First-principles data

In experiments on unstrained CsIO3 (R3m), the band gap is 4.2 eV (powder). DFT (LDA) gives CsIO3 (cesium iodate) in R3m, No. 160 (fixed RbIO3 cell) a calculated bandgap of 1.28 eV.
In experiments on unstrained V2O5 (Pmmn), the static permittivity is 14. DFT (r2SCAN) predicts that shcherbinaite (vanadium pentoxide) (+3% (100) biaxial strain) has a static relative permittivity of 16.0.
PET-OMat-S (machine-learned potential) gives ZrNiSi in P6_3mc, No. 186 a bulk modulus K of 150 GPa.
spline MEAM (force field) predicts that hexagonal diamond silicon in P6_3/mmc, No. 194 (-1% (11-20) biaxial strain) has a total energy per atom referenced to zero strain of 2.494 meV per atom and a half-trace of the in-plane stress tensor (compression negative) of -1.961 GPa.